Calculated properties

Within r2SCAN+rVV10, the tetragonal TiGeSi2O8 (001) surface [P-4m2, No. 115] (against: Si) is found to have an ionisation energy IE at the slab's level of DFT of 8.60 eV and an E_vac − E_CBM with the slab's XC functional of 4.37 eV. Within r2SCAN, orthorhombic SrZn2O3 [Immm, No. 71] is found to have a formation energy of -2.06 eV atom⁻¹. AgSnF7 [P-1] was studied in HSE06, where its computed energy band gap equals 3.21 eV. monoclinic Mg2Ti5N8 [C2/m, No. 12] was studied in r2SCAN, where its volume per atom equals 10.1 Å³ per atom. triclinic Cs6S11 [P1, No. 1] was studied in r2SCAN+rVV10, where its magnetic moment per atom equals 0.00 μ_B/atom. monoclinic TlPb2O2Br3 [C2/m, No. 12] was studied in optB86b-vdW, where its formation energy equals -0.92 eV atom⁻¹. hexagonal Pd6Ge2P [P-6, No. 174] was studied in r2SCAN, where its magnetic moment per atom equals 0.00 μ_B/atom. orthorhombic ordered Ga0.5Al1.5O3 [Pna2_1, No. 33] was studied in HSE06, where its computed minimum direct band gap equals 5.88 eV. Experimentally, Ga0.5Al1.5O3 (alloy, R-3c) has a band gap of 7.88 eV (film, XPS energy-loss onset). tetragonal CuAlPo2 [I-42d, No. 122] was studied in r2SCAN+rVV10, where its formation energy equals -0.10 eV atom⁻¹. rhombohedral Mg3V2O8 [R-3m, No. 166] was studied in NEVPT2, where its Ni(II) ³T2 crystal-field band energy equals 1.02 eV, its E(³T_1(F)) of Ni²⁺ equals 1.74 eV and its Ni(II) ³T1(P) d–d band energy equals 3.35 eV. GaP with 45% GaAs, doped with 10^17 cm⁻³ Zn, grown at 1000 °C with anion share 0.55 was studied in HSE (33% exact exchange) defect energies in mass action, where its common logarithm of the number of holes per cubic centimeter equals 16.97, its log10 of the compensating charge density in cm⁻³ equals 12.61, its base-10 logarithm of the equilibrium solubility in cm⁻³ equals 19.92 and its dopant chemical potential relative to saturation equals -1.37 eV. the trigonal In2TeO6 (11-20) surface [P321, No. 150] was studied in HSE06, with the vacuum from r2SCAN+rVV10, where its HSE06 ionization potential equals 7.91 eV and its electron affinity χ of the lowest-energy surface calculated with HSE06 equals 4.56 eV. orthorhombic LuRe2BC [Cmcm, No. 63] (pH: 7) was studied in a Pourbaix diagram (r2SCAN, with tabulated energies of ions and oxides), where its energy above the Pourbaix hull at pH = 7 and E = 0 V equals 1.46 eV atom⁻¹, its dissolved plus gaseous atom fraction on an O- and H-free basis (pH = 7, E = 0 V) equals 60 % and its Pilling–Bedworth ratio for the O-containing solids formed at pH 7 and 0 V equals 0.0. a 10-micron 4H-C film with a doping level of 1E16/cm³ was studied in VASP (PBE) (remark: an upper limit), where its log10 of the tunneling current density at breakdown equals -20 A/cm². SrCa3O4 [Pm-3m] was studied in G0W0@r2SCAN, where its lowest direct r2SCAN+G0W0 bandgap equals 6.10 eV and its minimum direct gap minus fundamental gap from G0W0 on top of r2SCAN equals 0.00 eV. Within our DFT code (LDA, rigid bands), H–Si2Ge1–H stretched by 1.2% and carrying 15×10¹² e⁻/cm² is found to have a Stark shift ΔEg of -82 meV.